Simulation summary

Gd$_{2}$AlGe$_{2}$ (C2/c, monoclinic) by r2SCAN -> mass density 7.46 g/cm³, decomposition energy ΔE$_{d}$ (compound minus competing phases) -11 meV atom⁻¹, atomisation energy per atom 4.67 eV per atom, total DOS at the Fermi energy 0.22 per eV per atom
Li$_{6}$TeO$_{6}$ (R$\bar{3}$, rhombohedral) by PBE -> mass density 3.21 g/cm³, decomposition energy ΔE$_{d}$ (compound minus competing phases) -44 meV atom⁻¹, atomisation energy per atom 4.17 eV per atom
cubic BaCl2 (Fm-3m) by an optimally tuned hybrid (PBE-based) -> tuned SR EXX fraction 46.5 %, spread of the WF selected for tuning 1.72 Å²
LaBiSb4 (P21/m) by r2SCAN -> volume 32.7 Å^3/atom
satterlyite (Fe$_{2}$(PO$_{4}$)(OH)) by r2SCAN+U -> net magnetic moment μ 0.00 μ_B/atom
CaFeO$_{3}$ (Im$\bar{3}$, cubic) by PBEsol -> volume 10.2 Å^3/atom
BaOsIr$_{5}$P$_{2}$ (P4/mmm, tetragonal) by r2SCAN -> volume 17.3 Å^3/atom
LiCuO2 (C2/m) by HSE06 -> calculated E$_{g}$ 2.32 eV
CsCuSCl$_{5}$ (C2/c, monoclinic) by r2SCAN+rVV10 -> heat of formation -0.98 eV per atom
ScRhP (P$\bar{6}$2m, hexagonal) by PBE -> net magnetic moment μ 0.00 μ_B/atom
AlSCl (P3m1, trigonal) by rev-vdW-DF2 -> volume 23.3 Å^3/atom
CrCo$_{4}$Al$_{3}$ (Im$\bar{3}$m, cubic) by PBE -> net magnetic moment μ 0.38 μ_B/atom
PbBiSe$_{2}$F (Pnma, orthorhombic) by r2SCAN+rVV10 -> volume 26.2 Å^3/atom
RbOH (P2$_{1}$/c, monoclinic) by PBE -> heat of formation -1.28 eV per atom [experimental value: RbOH (P21/m): formation enthalpy = -418 kJ/mol (298.15 K)]
TbTm$_{2}$NbO$_{7}$ (Cm, monoclinic) by PBE (remark: 4f moments left out) -> net magnetic moment μ 0.00 μ_B/atom
TaRuP (Pnma), no spin by r2SCAN -> heat of formation -0.85 eV per atom
Lu$_{3}$O$_{3}$(BO$_{3}$) (P$\bar{1}$, triclinic) by PBE -> mass density 7.97 g/cm³, atomisation energy per atom 6.96 eV per atom
Sc$_{2}$Al (I4/mmm, tetragonal), NM calculation by r2SCAN -> heat of formation -0.31 eV per atom
K$_{3}$Au$_{3}$Sb$_{2}$ (R$\bar{3}$m, rhombohedral) by HSE06 -> calculated smallest direct band-gap energy E$_{g}$,dir 1.55 eV
ThB$_{6}$ (Pm$\bar{3}$m, cubic), NM calculation by r2SCAN -> mass density 7.11 g/cm³, atomisation energy per atom 6.68 eV per atom, total DOS at the Fermi energy 0.20 per eV per atom [experimental value: ThB6 (cubic, Pm-3m): density = 6.99 g/cm³, cohesive energy = 6.26 eV per atom (atomization energy from thermochemical data at 298 K)]
Na$_{2}$CrO$_{3}$ (Cmcm, orthorhombic) by r2SCAN+U -> heat of formation -1.91 eV per atom
LaPd$_{3}$Al$_{2}$ (P6/mmm, hexagonal) by r2SCAN -> net magnetic moment μ 0.00 μ_B/atom
Sr2NiMoO6 (I4/m) by r2SCAN -> volume 12.1 Å^3/atom [experimental value: volume = 12.16 Å³/atom (diffraction)]
Rb$_{2}$LiAsO$_{4}$ (Cmc2$_{1}$, orthorhombic) by r2SCAN -> high-frequency dielectric constant ε$_{∞}$ (r2SCAN) 2.56